When ordered InP0.5As0.5 (No. 156) is calculated with PBEsol+D3(BJ), the average volume per atom is 26.3 A^3/atom.

We ran PET-OMat-S (machine-learned potential) on ordered Cd0.5Hg0.5Te (No. 160) (-1.5% axial strain in the [1-100] direction) and found that its average volume per atom is 36.5 A^3/atom.

When La3Au3As4 (I-43d) is calculated with MACE-MPA-0 (machine-learned potential), the average volume per atom is 24.3 A^3/atom.

When Al2Ga2N3P (No. 8) (+2.4% axial strain in the [010] direction) is calculated with MACE-MPA-0 (machine-learned potential), the average volume per atom is 13.6 A^3/atom.

When CoMo2 (No. 225) (1.5 GPa) is calculated with DFT-PBEsol, the average volume per atom is 15.0 A^3/atom.

We ran DFT (LDA) on rhombohedral lanthanum aluminium oxide (No. 167) (+1% biaxial strain parallel to (11-20)) and found that its average volume per atom is 10.7 A^3/atom. In the lab, unstrained LaAlO3 (R-3c) shows a volume of 11.05 Å³/atom (diffraction).

We ran r2SCAN+D3(BJ) on inverse perovskite PbBa3O (-1.6% biaxial strain parallel to (001)) and found that its average volume per atom is 31.8 A^3/atom. In the lab, unstrained PbBa3O (Pm-3m) shows a volume of 32.54 Å³/atom (diffraction).

When ordered PbS0.5Te0.5 (No. 156) is calculated with DFT (LDA), the average volume per atom is 35.9 A^3/atom.